Calculated properties

When indium gallium aluminum antimonide (InGaAl₂Sb₄) (I-42m) is calculated with PET-OMat-S (machine-learned potential), the Voigt–Reuss–Hill shear modulus is 25.10 GPa, the VRH Young's modulus is 63.58 GPa, the highest Γ-point phonon frequency of the simulation cell is 304.6 cm-1, the enthalpy of mixing ΔH_mix from the P-4m2 end members InAlSb₂ and GaAlSb₂ is 0.710 meV per atom, the polycrystalline Poisson's ratio ν (Hill average) is 0.267 and the empirical Vickers hardness estimate is 3.790 GPa.

We ran DFT (PBEsol) on W substituting for Mo in A15 Mo3Si (Pm-3n) (8.33% W) and found that its electronic density of states near the Fermi level (within about 0.4 eV) is 0.468 states/eV per atom.

When a neutral Pd vacancy defect (site 1 of 3) in ZrAl3-type TlPd₃ (I4/mmm) (simulation box of 32 atoms) is calculated with DFT (r2SCAN), the electronic density of states near the Fermi level (within about 0.4 eV) is 0.383 states/eV per atom.

We ran DFT (r2SCAN) on the (11-20) face of calcium silver arsenide (CaAgAs) (P6₃/mmc) (11.1 Å thin film) and found that its surface energy γ is 0.93 J/m².

When a thin (11-20)-oriented layer of Ti (thickness ≈ 7 Å, Al substituted for the outermost Ti) is calculated with DFT (PBEsol), the electron work function is 4.26 eV.

We ran DFT (PBEsol) on a thin (10-10)-oriented layer of aluminum arsenide (AlAs) (thickness ≈ 14 Å, Sb substituted for the outermost As) and found that its calculated bandgap energy is 0.59 eV.

We ran DFT (PBE) on the (11-20) face of SiGe (P3m1) (H-terminated 5.9 Å slab) and found that its nucleus-to-nucleus film thickness excluding hydrogen atoms is 4.011 Å and its closest contact distance among atoms other than hydrogen is 2.357 Å.

We ran PW91 on the (10-10) face of sodium strontium arsenide (NaSrAs) (P-62m) (20.2 Å thin film) and found that its electron affinity (EA) is 2.26 eV.

When InAl2SbAs2 (Imm2) is calculated with MACE-MPA-0+D3(BJ) (machine-learned potential), the atomic volume is 26.3 Å^3/atom.

We ran HSE03 on a two-dimensional structure of Al₂TeSe (R3m) (2 monolayers) (remark: doubtful) and found that its electron affinity (EA) is 3.55 eV.

We ran DFT (LDA) on a thin (110)-oriented layer of gallium nitride (GaN) (thickness ≈ 8 Å) and found that its electron affinity (EA) is 4.42 eV.

When the (100) face of intermetallic Zr₃RhCu₂ (Cmmm) (6.8 Å thin film) is calculated with PET-OMAD-S (machine-learned potential), the surface energy γ is 1.58 J/m².

When a neutral Y vacancy defect (site 1 of 2) in yttrium scandium indium nitride (Y₂Sc₃InN₆) (Pm) (simulation box of 36 atoms) is calculated with DFT (LDA) (remark: doubtful: the moment doesn't fit the electron count, so bands are partly filled on this k-mesh), the cell spin magnetic moment is 0.624 μ_B and the maximum site-projected spin moment is 0.097 μ_B.

We ran rev-vdW-DF2 on a Mg-for-Ag substitution in intermetallic Na₃AgIn₂ (Fd-3m) (1-in-4 replacement) and found that its electronic density of states near the Fermi level (within about 0.4 eV) is 0.347 states/eV per atom.

We ran DFT (LDA) on magnesium titanium boride (MgTiB₄) (P6/mmm) and found that its atomic volume is 8.8 Å^3/atom.

We ran MACE-MPA-0 (machine-learned potential) on a neutral As vacancy defect (site 2 of 3) in Be₂Si₂As₃P (Pm) (32-atom simulation cell, with respect to the elemental phases) and found that its formation energy E_f is 1.95 eV.

When Li₁₀PNCl₄ (Pm) is calculated with DFT (PBE), the calculated bandgap energy is 1.25 eV.

When LiOs2CuO6 (R32) is calculated with DFT (PBE), the electronic density of states near the Fermi level (within about 0.4 eV) is 0.643 states/eV per atom.

When a neutral Hf vacancy (site 2 of 2) in Hf3ZrO8 (P2/m) (24-atom cell) is calculated with DFT (PBEsol), the cell spin magnetic moment is 3.94 μ_B and the maximum site-projected spin moment is 0.591 μ_B.

We ran rVV10 on magnesium oxide (MgO) (Fm-3m) and found that its atomic volume is 9.6 Å^3/atom. When it is measured, the volume is 9.33 Å³/atom (298 K, diffraction).

When a Br-for-Te substitution in NiAs-type CrTe (8.33% Br substitution) is calculated with DFT (r2SCAN), the electronic density of states near the Fermi level (within about 0.4 eV) is 0.402 states/eV per atom, the DOS spin polarization near EF is 98.35 %, the cell spin magnetic moment is 49 μ_B and the maximum site-projected spin moment is 3.924 μ_B.

We ran r2SCAN+D3(BJ)-ATM on a two-dimensional structure of 3R-WS₂ (R3m) (2 monolayers) and found that its E_vac − E_VBM is 5.53 eV. In experiments on WS2 (R3m), the ionisation energy is 5.74 eV (film, 1 layer).

We ran DFT (LDA) on Zn₅S₄Se (Imm2) (remark: doubtful: it includes the strain energy of another functional's geometry) and found that its formation energy is -0.83 eV per atom.

We ran DFT (r2SCAN) on a neutral O vacancy defect in beta-cristobalite SiO₂ (I-42d) (simulation box of 24 atoms) and found that its calculated largest Eg near the Fermi energy is 6.038 eV and its calculated energy separation between the highest filled and lowest empty states is 6.038 eV. In the lab, undoped SiO2 (α-quartz, P3121) shows a band gap of 8.9 eV.

When magnesium cadmium zinc telluride (MgCd₂ZnTe₄) (Cm) is calculated with DFT (PBE), the lowest optical-branch frequency at the BZ center (negative for an imaginary mode) is 33.50 cm-1.

When Ga₂BSb₃ (Cc) is calculated with DFT (r2SCAN), the calculated bandgap energy is 0.60 eV.

When a neutral O vacancy defect (6-fold site) in hexagonal La₂O₃ (simulation box of 30 atoms) is calculated with PBE0@PBE, the calculated largest Eg near the Fermi energy is 4.070 eV and the calculated energy separation between the highest filled and lowest empty states is 1.882 eV. When undoped La2O3 (P-3m1) is measured, the band gap is 6.0 eV.

When a W-for-Nb substitution in lithium tantalum niobium oxide (Li₂TaNbO₆) (R-3) (1-in-4 replacement) is calculated with revPBE (remark: doubtful), the cell spin magnetic moment is 0.001 μ_B and the maximum site-projected spin moment is 0.000 μ_B.

When a neutral Be vacancy (3-fold site) in BaBe3O4 (P-62c) (64-atom cell) is calculated with DFT (PBE), the cell spin magnetic moment is 2 μ_B and the maximum site-projected spin moment is 0.377 μ_B.

When molybdenum tungsten silicide (MoWSi₄) (P4/nmm) is calculated with DFT (PBE), the atomic volume is 13.7 Å^3/atom.

When a neutral Ga vacancy defect (next to 1 As and 3 Sb) in GaIn₂SbAs₂ (P3m1) (simulation box of 48 atoms) is calculated with hybrid DFT (HSE06) (remark: doubtful), the cell spin magnetic moment is 0.500 μ_B and the maximum site-projected spin moment is 0.026 μ_B.

We ran DFT (PBEsol) on SiGe2 (P3m1) and found that its a-axis lattice constant is 3.960 Å and its c lattice constant is 19.39 Å.